{"formula": "In2GaSbAs4", "sg": "I-4", "case": "on the lattice of In2GaAlAs4", "xc": "PBEsol", "calculated bandgap energy [eV]": 0.00}
{"formula": "ordered Ba0.5Sr0.5Hf0.5Ti0.5O3", "sg": "P4/nmm", "case": "keeping the BaSrHfZrO6 lattice", "xc": "r2SCAN0", "calculated bandgap energy [eV]": 4.07}
{"formula": "ordered Ge2.5Si0.5N4", "sg": "Pm", "case": "-1% axial strain in the [001] direction", "xc": "HSE06@PBE", "calculated bandgap energy [eV]": 3.79}
{"formula": "ordered In0.5Ga0.5Se", "sg": "P-6m2", "xc": "GW (G0W0 from PBEsol)", "calculated bandgap energy [eV]": 1.16}
{"formula": "C1 O2", "sg": "P6222", "xc": "HSE06@PBE", "calculated bandgap energy [eV]": 8.64}
{"formula": "S1 Sn1", "case": "ultrathin sheet, +3% in-plane biaxial strain", "xc": "PBE", "calculated bandgap energy [eV]": 1.69}
{"formula": "ordered Al0.5Ga0.5N", "sg": "P3m1", "xc": "GW (G0W0 from PBE)", "calculated bandgap energy [eV]": 4.06}
{"formula": "ordered Al0.75Ga0.25As", "sg": "P-43m", "case": "(111) in-plane biaxial strain of +1.5%", "experiment": "unstrained Al0.75Ga0.25As (alloy, F-43m): band gap = 2.0 eV (300 K, indirect, Schottky barrier photoresponse)", "xc": "GW (G0W0 from PBE)", "calculated bandgap energy [eV]": 1.47}
{"formula": "ordered PbS0.5Se0.5", "sg": "P3m1", "experiment": "PbS0.5Se0.5 (alloy, Fm-3m): band gap = 0.33 eV (300 K)", "xc": "HSE06", "calculated bandgap energy [eV]": 0.23}
{"formula": "Cs4InNbBr12", "sg": "R-3m", "xc": "PBE", "calculated bandgap energy [eV]": 0.58}
{"formula": "Pt1 Si7 W4", "sg": "Amm2", "case": "at 4 GPa", "xc": "LDA", "calculated bandgap energy [eV]": 0.00}
{"formula": "C1 N1 Zr2", "sg": "R-3m", "xc": "LDA (VWN)", "calculated bandgap energy [eV]": 0.00}
{"formula": "Al4In7GaN12", "sg": "P3m1", "xc": "PBEsol", "calculated bandgap energy [eV]": 0.47}
{"formula": "hexagonal GaTe", "sg": "P63/mmc", "experiment": "GaTe (P63/mmc): smallest direct gap = 1.45 eV (film, optical transmission)", "xc": "rev-vdW-DF2", "remark": "doubtful: the gap is so narrow that the bands may be crossed or inverted", "calculated bandgap energy [eV]": 0.02}
{"formula": "Ag1 Cl4 Cs2 Li1", "sg": "P4mm", "xc": "PBE+rVV10L", "calculated bandgap energy [eV]": 2.62}
{"formula": "Mo2 S6 W1", "sg": "P3m1", "case": "+2% uniaxial deformation along [11-20], cell otherwise fixed", "xc": "PBE0@PBE", "calculated bandgap energy [eV]": 1.92}
{"formula": "Ba2Ge2S3Se3", "sg": "C2/m", "xc": "LDA", "calculated bandgap energy [eV]": 0.00}
{"formula": "hexagonal K3Sb", "case": "at 1 GPa", "experiment": "K3Sb (α, P63/mmc) at ambient pressure: band gap = 1.1 eV", "xc": "r²SCAN", "calculated bandgap energy [eV]": 0.91}
{"formula": "Mo2CoCu", "sg": "Pmm2", "case": "at 8 GPa", "xc": "RPBE", "calculated bandgap energy [eV]": 0.00}
{"formula": "Mg5ZnO6", "sg": "C2/m", "xc": "HSE06@PBE", "calculated bandgap energy [eV]": 5.28}
{"formula": "Au1 Li1", "sg": "P63/mmc", "case": "keeping the AuSn lattice", "xc": "PBE", "calculated bandgap energy [eV]": 0.00}
{"formula": "Al4 As2 N1 P1", "sg": "R3m", "case": "at 3 GPa", "xc": "B3LYP", "calculated bandgap energy [eV]": 0.93}
{"formula": "wurtzite ZnSe", "sg": "P63mc", "experiment": "band gap = 2.8 eV (wurtzite, 0 K, direct)", "xc": "HSE06@PBE", "calculated bandgap energy [eV]": 2.15}
{"formula": "ordered Mg0.125Cd0.375Zn0.5O", "sg": "P3m1", "case": "(0001) in-plane biaxial strain of +1.5%", "xc": "PBE", "remark": "doubtful: the gap is so narrow that the bands may be crossed or inverted", "calculated bandgap energy [eV]": 0.06}